When As on the Se site (site 1 of 3) in ZrSn4S7Se3 (space group P3m1) (site fraction 1/9) is calculated with SevenNet-0+D3(BJ) (machine-learned potential), the substitutional energy is 0.84 eV. When TiTaCu (space group P4/nmm) is calculated with OFR2 (remark: doubtful: it includes the strain energy of another functional's geometry), the E_f is -0.07 eV atom⁻¹. When ScIr6Si4 (space group P-6m2) is calculated with hybrid DFT (HSE06), the electronic density of states near the Fermi level (within about 0.4 eV) is 0.212 states/eV per atom. When a (10-10)-oriented Ba2YS3 surface (space group P-3m1) (t_film = 14.4 Å) is calculated with DFT (PBEsol), the electron work function is 2.45 eV. When a (100)-oriented TiRh2Sn surface (space group I4/mmm) (t_film = 4.1 Å) is calculated with r²SCAN+SOC, the electron work function is 4.45 eV. We ran OFR2 on a neutral vacancy on the Ir sublattice in Fe3Ir (space group R-3m) (32-atom simulation cell) and found that its electronic density of states near the Fermi level (within about 0.4 eV) is 0.762 states/eV per atom, its spin polarization near E_F is -11.63 %, its net spin magnetization integrated over the cell is 70.86 Bohr magnetons and its largest atomic spin magnetic moment is 2.873 Bohr magnetons. We ran rVV10 on Ge2Se3 (space group R-3m) and found that its electronic density of states near the Fermi level (within about 0.4 eV) is 0.519 states/eV per atom. When a (10-10)-oriented MnPdS2 surface (space group R-3m) (t_film = 5.4 Å) is calculated with HISS, the largest atomic spin magnetic moment is 3.869 Bohr magnetons. We ran DFT (r2SCAN) on Ni on the Ti site (6-fold site) in ε-titanium monoxide (site fraction 1/18) and found that its a-axis lattice constant is 4.995 Å, its c-axis lattice parameter is 2.862 Å and its change in average atomic volume is 0.436 %. When K substituting for Ba in Ba2CuN2 (space group I4/mmm) (1 in 10) is calculated with DFT (PBEsol), the electronic density of states near the Fermi level (within about 0.4 eV) is 0.578 states/eV per atom. When Y2SnC (space group R-3m) is calculated with DFT (r2SCAN), the average volume per atom is 22.5 Å³/atom. We ran HSEsol on stannite copper zinc germanium selenide (space group I-42m) and found that its theoretical energy separation between the highest filled and lowest empty states is 0.909 eV. When a sheet of Pd2Se3 (space group Cmcm) (3 layers) is calculated with HSEsol, the ionization potential (IP) is 5.53 eV. When HfFe4Ge6 (space group I-42m) is calculated with DFT (r2SCAN), the a-axis lattice constant is 6.071 Å and the c-axis lattice parameter is 8.654 Å. We ran r²SCAN+SOC on Sc6GeTe2S3 (space group C2) (remark: doubtful: it includes the strain energy of another functional's geometry) and found that its E_f is -1.63 eV atom⁻¹. When a (10-10)-oriented NiAs-type niobium monosulfide surface (t_film = 14.1 Å) is calculated with DFT (r2SCAN), the electron work function is 4.15 eV. We ran MS-PBEl on TiAu2Al (space group Fm-3m) and found that its electronic density of states near the Fermi level (within about 0.2 eV) is 0.426 states/eV per atom and its ⟨v_F⟩ is 4.890 10⁵ m/s. In experiments on As2Se3 (P21/c), the formation enthalpy is -85.9 kJ/mol, or -0.178 eV per atom (at 298 K, by fluorine combustion calorimetry). We ran DFT-LDA on As2Se3 (space group Pnma) (remark: doubtful: it includes the strain energy of another functional's geometry) and found that its E_f is -0.07 eV atom⁻¹. When a neutral vacancy on the Ti sublattice (next to 1 C and 5 N) in Ti2NbCN2 (space group I4mm) (54-atom simulation cell) is calculated with DFT (r2SCAN), the mean outward displacement of first-shell atoms from the defect site is 0.091 Å and the maximum change in position of a host atom is 0.113 Å. Experiment gives undoped GaSe (P63/mmc) a band gap of 2.0 eV. We ran RS-DDH on Ta on the Se site in beta-gallium selenide (site fraction 1/16) (remark: doubtful) and found that its theoretical widest band gap in the vicinity of the Fermi level is 0.679 eV and its theoretical energy separation between the highest filled and lowest empty states is 0.679 eV. We ran hybrid DFT (HSE06) on a neutral Ni-on-Au antisite in Ni2AuSn2 (space group P3m1) (30-atom cell, from the pure elements) (remark: doubtful: it includes the strain energy of another functional's geometry) and found that its defect formation enthalpy ΔH_f is 0.15 eV. When a (110)-oriented KVCl6 surface (space group F-43m) (t_film = 10.2 Å) is calculated with hybrid DFT (HSE06), the surface energy is 0.02 J/m². We ran DFT (r2SCAN) on Mn on the vanadium site in B2 VRu (site fraction 1/16) (remark: doubtful: the cells may be in different spin or electronic states, so their differences needn't come from the stated change) and found that its substitutional energy is -1.23 eV. We ran N12 on a neutral Pd vacancy (next to 4 Au, 4 In and 6 Pd) in Pd5AuIn4 (space group P4/mmm) (40-atom cell, from the pure elements) (remark: doubtful: it includes the strain energy of another functional's geometry) and found that its defect formation enthalpy ΔH_f is 1.25 eV.